AuKSe (Cmcm, orthorhombic) was studied in hybrid DFT (HSE06), where its lattice constant a equals 6.576 Å, its lattice constant b equals 8.129 Å, its lattice constant c equals 7.078 Å, its density equals 5.531 g/cm³ and its mean distance to the nearest neighbour equals 2.733 Å. When it is measured, a = 6.494, b = 8.107, c = 6.672 Å (diffraction, on the paper's own axes).
EuSi2 (I41/amd) was studied in PBEsol+SOC, where its density of states within about 0.2 eV of the Fermi level equals 0.883 states/eV per atom, its largest spin moment on one atom equals 6.411 μB and its largest orbital moment on one atom, in size equals 0.333 μB.